DFT-r2SCAN gives NiMgO2 [Pmmm, no. 47] (uniaxial ε_[001] = -4.5%, ε⊥ = 0) a calculated band gap Eg of 2.42 eV.

PET-MAD-S 1.6 (machine-learned potential) gives W5Mo [P4/mmm] (remark: without LO-TO splitting) an ω_max(Γ) of 227 cm-1.

HSE12 predicts that ordered Hg0.75Zn0.25Te [Amm2, no. 38] (at p = 2 GPa) has a calculated direct gap Eg,dir of 0.790 eV.

PBEsol+SOC predicts that ScIrCu6 [Fm-3m] has a density of electronic states g(E) within roughly 0.2 eV on either side of the Fermi level of 0.466 states/eV per atom.

DFT-r2SCAN predicts that ordered Zr0.25Ti0.75Si [Cm, no. 8] (+2% uniaxial strain parallel to [100]) (remark: without LO-TO splitting) has an ω_max(Γ) of 466 cm-1.

SevenNet-0 (machine-learned potential) gives NiCaC [P42/mmc, no. 131] a stiffness matrix element C44 of 32.37 GPa, a Hill-averaged Poisson ratio of 0.286, a longitudinal wave speed cL in a polycrystal of 7.122 km s⁻¹, a polycrystalline transverse sound velocity of 3.899 km s⁻¹ and a Debye temperature derived from elastic moduli of 520.8 K.

DFT-r2SCAN gives monoclinic WO3 [P21/c, no. 14] (uniaxial ε_[100] = -3%, ε⊥ = 0) a frequency of the lowest Γ-point optical mode (negative values denote imaginary frequencies) of 38.01 cm-1.

DFT (LDA) predicts that Ni8MoCr [P4/m, no. 83] (remark: doubtful: it includes the strain energy of another functional's geometry) has a mixing enthalpy with respect to I4/m MoNi4 and I4/m CrNi4 of 5.278 meV atom⁻¹.

DFT-PBEsol gives CuGa3P2Se2 [P-4m2] a stiffness matrix element C13 of 60.16 GPa, a stiffness matrix element C33 of 113.5 GPa, a stiffness matrix element C44 of 50.75 GPa, a Hill-averaged Poisson ratio of 0.282, a longitudinal wave speed cL in a polycrystal of 5.154 km s⁻¹ and a polycrystalline transverse sound velocity of 2.838 km s⁻¹.

BEEF-vdW predicts that Pd4Ru3CoSi4 [I-42m, no. 121] (remark: doubtful: it includes the strain energy of another functional's geometry) has a formation energy of -0.34 eV atom⁻¹.

MACE-MPA-0 (machine-learned potential) predicts that Sn2Co [Fm-3m, no. 225] ((001) in-plane biaxial strain of +1%) has a cell volume per atom of 19.8 Å³/atom. Experimentally, unstrained Sn2Co (I4/mcm) has a volume of 18.42 Å³/atom (diffraction).

DFT (LDA) gives Au2MgCa [P4/mmm, no. 123] a density of electronic states g(E) within roughly 0.4 eV on either side of the Fermi level of 0.397 states/eV per atom.